Computed values

Formula, Symmetry, Functional, Result, experiment
SrCuBe2F8, "C2/m, no. 12", DFT (r2SCAN), magnetic moment 0.08 μB per atom, -
KCaCo2Cl8, "P-1, no. 2", r²SCAN+U+rVV10, magnetic moment 0.58 μB per atom, -
ordered Hf0.5Ti0.5Zn, "Fm-3m, no. 225", DFT (r2SCAN), interband ε2 (3 eV) 15; interband ε2 (5 eV) 8.2, -
V6RhSi, "Pm-3, no. 200", DFT (r2SCAN), shear modulus 104 GPa; Young's modulus 270 GPa; Poisson ratio 0.29; density 6.93 g/cm³; hydrostatic bulk modulus 218 GPa; universal anisotropy index 0.09, -
α-bismuth monobromide, -, r²SCAN+rVV10, "electrons per atom (filled shells, Bi 6s) 1.9; band centre from the valence band top (filled shells, Bi 6s) -10.42 eV; electrons per atom (filled shells, Bi 6p) 2.7; electrons per atom (filled shells, Br 4p) 5.4; band centre from the valence band top (filled shells, Br 4p) -3.22 eV", -
Ti8NbMo2, "C2/m, no. 12", DFT (r2SCAN), "electrons per atom (filled shells, Ti 3d) 2.9; band centre from the Fermi level (filled shells, Ti 3d) -1.24 eV; electrons per atom (filled shells, Nb 4d) 4.6; band centre from the Fermi level (filled shells, Nb 4d) -1.45 eV; electrons per atom (filled shells, Mo 4d) 5.6; band centre from the Fermi level (filled shells, Mo 4d) -1.71 eV", -
Th8Al4H11, "P-42m, no. 111", DFT (r2SCAN), volume 16.3 Å³ per atom, volume = 16.30 Å³/atom (diffraction)
C8H9F8N4NiP, "P4/nmm, no. 129", r²SCAN+rVV10, energy above hull 182 meV/atom; cohesive energy 4.70 eV/atom; density 2.24 g/cm³, -